Simulation summary

Compound, Space group, System, measured, Method, Remark, Result
L12 CdPt₃, -, fixed Pt₃In cell, -, DFT-PBEsol, doubtful, density of states within about 0.2 eV of the Fermi level 0.989 states/eV per atom; mean Fermi velocity 3.955 10⁵ m/s
SnAg₂MgS₄, #111, -, -, rVV10, -, formation energy -0.64 eV/atom
ordered Ga₀.₄Al₀.₆As, #8, -2.4% [100] uniaxial strain, -, r2SCAN+D4, -, theoretical band gap 1.55 eV
Cu₄Ti, #87, -, Cu4Ti (Pnma): formation enthalpy = -27.65 kJ/mol (calorimetry), TM, -, formation energy -0.07 eV/atom
SnCdPbSe₃, #156, fixed PbCdSnS₃ cell, -, DFT-r2SCAN, -, density of states within about 0.2 eV of the Fermi level 0.013 states/eV per atom
MoNbN₂, #26, -, -, SevenNet-0 (machine-learned potential), -, formation energy -0.65 eV/atom
CuAgAl10, C2/m, -, -, optPBE-vdW, -, density of states within about 0.4 eV of the Fermi level 0.392 states/eV per atom; energy of mixing from AgAl5 and CuAl5 in the P-3m1 structure 6.560 meV/atom
InLiSb, #164, -, -, PET-MAD-S 1.6 (machine-learned potential), without LO-TO splitting, highest zone-center phonon frequency 299 cm-1
ordered CuIn₀.₅Ga₀.₅SeS, #42, -1.5% [010] uniaxial strain, -, DFT-PBEsol, -, volume 20.9 Å³/atom
Pd₂ScMg₂, #12, -, -, PET-MAD-S 1.6 (machine-learned potential), -, bulk modulus 80 GPa
VZnSe2, P-4m2, on the lattice of VMnSe2, -, rVV10, -, theoretical band gap 0.00 eV
AgPdSr₂, #123, -, -, TM, -, density of states within about 0.2 eV of the Fermi level 0.498 states/eV per atom; mean Fermi velocity 5.656 10⁵ m/s
Cd3PBrI2, Pm, +1.5% uniaxial strain along [010], -, DFT-r2SCAN, -, "energy relative to the unstrained cell 0.858 meV/atom; uniaxial stress, positive in tension 0.514 GPa"
CdSiPBi, #24, +1.2% [010] uniaxial strain, -, DFT-HSE06, -, volume 26.7 Å³/atom
Ca₂MgF₆, #162, "uniaxial ε_[0001] = +3%, ε_⊥ = 0", -, N12-SX, -, theoretical band gap 9.19 eV
Hg₃Cd₃Se₂S₄, #8, -, -, DFT-r2SCAN, -, density 6.316 g/cm³; mean distance to the nearest neighbour 2.568 Å; lattice constant a 15.62 Å; lattice constant b 4.244 Å; lattice constant c 10.08 Å; β of the conventional cell 105.4 °